Formula; Space group; System; Functional; Remark; Result; experimental value
Co₅Ir₂Pt₃; P3m1, trigonal; +2.25% biaxial strain in the (0001) plane; GGA-PBEsol; -; magnetization M 0.96 μB/atom; -
AlAu₃Mn; P2₁/m, monoclinic; -; PBEsol+DMFT; -; "largest screened d-shell local moment in the paramagnetic phase 3.780 μ_B; maximum instantaneous local moment of a d shell 3.879 μ_B"; -
Br₆NbV; Fm3̄m, cubic; at 2 GPa; TM; -; "DOS near E_F (about ±0.2 eV) 0.568 states/eV per atom; spin polarisation near the Fermi level -70.31 %; maximum local spin moment 2.412 μ_B"; -
Al₅CoNiTi₄; Pm, monoclinic; -; HSE; -; calculated VBM–CBM gap 0.00 eV; -
Rh₄SnZn₃; I4/mmm, tetragonal; -; GGA-PBEsol; -; heat of formation -0.48 eV/atom; -
K₃MgO₁₂Sb₃Zn₂; C2, monoclinic; -; GGA-PBEsol; -; V/N 18.9 Å³ per atom; -
AuIn₁₂PtSr₂; I4/mmm, tetragonal; -; mBEEF; -; heat of formation -0.44 eV/atom; -
AsNb₂Ni; P2₁/m, monoclinic; -; PET-OMat-S (machine-learned potential); -; heat of formation -0.44 eV/atom; -
Co₄IrNi₃; C2/m, monoclinic; -; SevenNet-l3i5 (machine-learned potential); -; bulk elastic modulus 228 GPa; -
Fe₄GaGeIr₂; P4̄m2, tetragonal; -; GGA-PBEsol; -; "DOS near E_F (about ±0.2 eV) 0.505 states/eV per atom; spin polarisation near the Fermi level -26.42 %; Hill shear modulus 68.42 GPa; isotropic Young's modulus in the Voigt–Reuss–Hill (VRH) scheme 186.5 GPa; second-order elastic constant C11 355.2 GPa; second-order elastic constant C12 120.6 GPa"; -
ordered In₀.₂Ga₀.₈N; Cm, monoclinic; -; MACE-MPA-0 (machine-learned potential); -; bulk elastic modulus 145 GPa; -
Co₂Mn₃Ni₄Pt₃; P2/m, monoclinic; -; PET-OMat-S (machine-learned potential); without LO-TO splitting; highest-frequency Γ mode without LO–TO splitting 259 1/cm; -
Cl₆GaPd; P1̄, triclinic; -; PET-MAD-S 1.6 (machine-learned potential); -; "Hill shear modulus 23.15 GPa; isotropic Young's modulus in the Voigt–Reuss–Hill (VRH) scheme 57.06 GPa; isotropic Poisson ratio (VRH) 0.232; isotropic aggregate V_P 4.192 km s⁻¹; v_t (polycrystal) 2.475 km s⁻¹; Debye temperature (elastic) 294.2 K"; -
SSe₇Sn₃Ti; Pm, monoclinic; -0.8% biaxial strain in the (001) plane; MGGAC; -; "onset of the high-absorption region (α ≥ 10/μm) 1.345 eV; reflectance (589 nm) 27.88 %; RI at 589 nm 3.059; k (589 nm) 0.699; RI at 193 nm 2.271; k (193 nm) 2.182"; -
Cr₂La₃N₆; I4/mmm, tetragonal; no spin; r²SCAN; -; "a 3.844 Å; lattice parameter c 19.95 Å; calculated density 6.814 g/cm^3; mean nearest-neighbour (NN) spacing 2.065 Å"; Cr2La3N6 (I4/mmm): a = 3.853, c = 20.508 Å
Al₅Cu₂Ru; P6̄m2, hexagonal; -; GAM; -; DOS near E_F (about ±0.2 eV) 0.604 states/eV per atom; -